DFT results

* Zn4SSeTe2 (Amm2, no. 38): OFR2 reciprocal of the direction-averaged inverse hole effective mass 0.248 m_e
* tantalum arsenide (I4_1md, no. 109), under +3% shear between [001] and [110]: r2SCAN meta-GGA E_strain 4.286 meV/atom, shear stress 2.695 GPa
* PtSe2O8 (C2/m, no. 12): rVV10 (remark: doubtful: two programs disagree under rVV10) reciprocal of the direction-averaged inverse hole effective mass 3.740 m_e
* YNaSTe (Cmmm, no. 65): r²SCAN+D3(BJ) reciprocal of the direction-averaged inverse hole effective mass 0.334 m_e, max. Γ phonon freq. (computed cell) 299.0 cm^-1
* MgZnGe (F-43m): r²SCAN+rVV10 mean atomic volume 18.3 Å³/atom
* Cr2RhAu5 (I4/mmm): r2SCAN meta-GGA density 15.13 g/cm3, mean nearest-neighbor separation 2.847 Å, lattice parameter along the a axis 5.694 Å, lattice constant c 8.065 Å, ⟨dNN⟩ (Rh site, 12-fold coordination) 2.849 Å
* InAl3As2Sb2 (R3m): HISS calculated smallest direct gap 1.506 eV
* MgZn4S3Te2 (R3m, no. 160): DFT-LDA (remark: doubtful: the gap is so narrow that the bands may be crossed or inverted) calculated band gap Eg 0.10 eV
* SRO (I4/mcm, no. 140), ε_[001] = -2%, uniaxial: DFT (PBEsol) (remark: doubtful) mean atomic volume 11.8 Å³/atom [expt.: unstrained SrRuO3 (Pnma): volume = 12.08 Å³/atom (diffraction)]
* Pd2Cd3 (P-3m1): SG4 mean atomic volume 19.3 Å³/atom
* TaNiCuAl (F-43m, no. 216): HSE06 hybrid DFT (remark: without LO-TO splitting) top zone-centre optical mode 289 cm^-1
* V6RuPd (Pm-3): SCAN DOS within ~0.2 eV of EF 0.711 states/eV per atom